optB86b-vdW predicts that IrMo3Nb4 (space group Pmmm) has a DOS near E_F (about ±0.2 eV) of 0.612 states/eV per atom.
DFT (r2SCAN) gives Al3Mo2 (space group Fdd2) (constrained to the Nb2Al3 lattice) a DOS near E_F (about ±0.2 eV) of 0.692 states/eV per atom.
r²SCAN+SOC gives Au2BaGaGe (space group I-4m2) (under biaxial strain of -2.25% in the (110) plane) a DOS near E_F (about ±0.2 eV) of 0.426 states/eV per atom, a strain energy of 5.093 meV per atom and an average in-plane stress (σ_xx + σ_yy)/2 (tensile > 0) of -1.587 GPa.
DFT (PBEsol) gives As2GaIn2Sb (space group P3m1) a DOS near E_F (about ±0.2 eV) of 0.080 states/eV per atom.
BEEF-vdW gives HfSe5TeTiZr (space group P1) a DOS near E_F (about ±0.2 eV) of 0.146 states/eV per atom.
r²SCAN+SOC predicts that MoSiW2 (space group Ama2) (remark: doubtful) has a DOS near E_F (about ±0.2 eV) of 0.427 states/eV per atom.
As measured, Co0.75Mn0.25 (alloy, Fm-3m) has an ordered moment of 0.6 μB (for Co, average moment). HISS gives Co3Mn (space group R-3m) a DOS near E_F (about ±0.2 eV) of 0.108 states/eV per atom, a spin polarisation near the Fermi level of 96.86 % and a maximum site-projected spin moment of 4.136 μB.
DFT (PBEsol) predicts that ordered Sn0.5Ge0.2Si0.3 (space group Imm2) (under biaxial strain of -1.6% in the (100) plane) has a DOS near E_F (about ±0.2 eV) of 0.131 states/eV per atom, a strain energy of 3.670 meV per atom and an average in-plane stress (σ_xx + σ_yy)/2 (tensile > 0) of -1.335 GPa.
r²SCAN-L gives AlV3 (space group P4/mmm) (under biaxial strain of -0.8% in the (100) plane) a DOS near E_F (about ±0.2 eV) of 0.787 states/eV per atom, a mean Fermi velocity ⟨v_F⟩ of 2.593 10⁵ m/s, a strain energy of 1.613 meV per atom and an average in-plane stress (σ_xx + σ_yy)/2 (tensile > 0) of -2.082 GPa.
r²SCAN+SOC gives Ta2Se3 (space group P21/m) (+2.4% biaxial strain in the (100) plane, other dimensions held) a DOS near E_F (about ±0.2 eV) of 0.398 states/eV per atom.
hybrid DFT (HSE06) predicts that Hf2OTi2 (space group P4/mmm) (uniaxial [110] strain of +1%) has a DOS near E_F (about ±0.2 eV) of 0.499 states/eV per atom, a strain energy of 1.087 meV per atom and a σ (uniaxial, tension positive) of 2.346 GPa.
WC gives CaCuGe (space group P-6m2) (constrained to the SrCuGe lattice) a DOS near E_F (about ±0.2 eV) of 0.533 states/eV per atom and a mean Fermi velocity ⟨v_F⟩ of 5.701 10⁵ m/s.
WC gives Cu4InSc (space group F-43m) (under uniaxial strain of +2.4% in the [001] direction, other dimensions fixed) a DOS near E_F (about ±0.2 eV) of 0.120 states/eV per atom.
rSCAN predicts that Au4AgSn3 (space group Pmm2) has a DOS near E_F (about ±0.2 eV) of 0.368 states/eV per atom.
DFT (r2SCAN) gives Al2Co4NbTi (space group Pmm2) (remark: doubtful: the average over energy may be far from the value at the Fermi level itself, and can even change the other way) a DOS near E_F (about ±0.2 eV) of 0.869 states/eV per atom.
r²SCAN+SOC predicts that K2PtCl6-type Cl6Rb2W (remark: doubtful: the average over energy may be far from the value at the Fermi level itself, and can even change the other way) has a DOS near E_F (about ±0.2 eV) of 1.015 states/eV per atom.